First-principles data

ordered Ta0.5Nb0.5 in Pm-3m, no. 221 was studied in DFT (PBE), where its bulk modulus equals 184 GPa.
Within DFT (PBEsol), YLuPt2Sb2 in P-4m2 is found to have a bulk modulus of 113 GPa.
Within PET-OMAD-S (machine-learned potential), Bi2Mg2Ca in P-3m1, no. 164 is found to have a bulk modulus of 35 GPa. Experiment gives Bi2Mg2Ca (P-3m1) a bulk modulus of 36 GPa (resonant ultrasound spectroscopy).
ordered HgTe0.75S0.25 in P-43m, no. 215 was studied in Stillinger-Weber (force field), where its bulk modulus equals 47 GPa.